Calculated properties

1. MnLi5 in Cmmm: DFT (LDA) (remark: not the ground state) D(E) averaged from about 0.2 eV below to about 0.2 eV above E_F 0.814 states/eV per atom, spin polarization near E_F -43.56 %, highest spin moment of any atom 3.927 μB
2. KNaCuAs in Ama2: r2SCAN+D3(BJ) hole effective mass (harmonic mean over directions) 0.966 m0, mixing energy relative to Na2CuAs and K2CuAs in the Cmcm structure 38.92 meV per atom
3. SrYAgTe3 in Cmcm, lattice fixed to that of BaYAgTe3: DFT-r2SCAN wavenumber of the lowest-lying optical phonon at the Brillouin zone centre (negative if imaginary) 32.44 cm⁻¹, mean electronic dielectric constant ε_∞ 7.595, orientationally averaged refractive index in the long-wavelength limit 2.756
4. CrCl3 in R-3c, lattice fixed to that of MoCl3: DFT-HSE06 net spin moment 0.0 μB per atom; vs experiment: unstrained CrCl3 (rhombohedral low-temperature phase, R-3): saturation moment per atom 0.75 μB (in a saturating field, 2 K, magnetization)
5. In2Ga2S5Se in C2: DFT (LDA) (remark: doubtful: it includes the strain energy of another functional's geometry) E_f -0.6 eV per atom
6. AgPS in Pnma: optB88-vdW (remark: doubtful: it includes the strain energy of another functional's geometry) E_f -0.2 eV per atom
7. Cu3Au-type Pt3Mg: vdW-DF2 volume per atom 17 Å³ per atom; vs experiment: Pt3Mg (P4/mmm): volume 14.00 Å³/atom (diffraction)
8. SrPtO3 in Imma, +2% biaxial strain in (100), no Poisson relaxation: HISS calculated E_g^dir 2.153 eV, E(ε) − E(0) 14.30 meV per atom, avg. in-plane stress (+ = tension) 9.039 GPa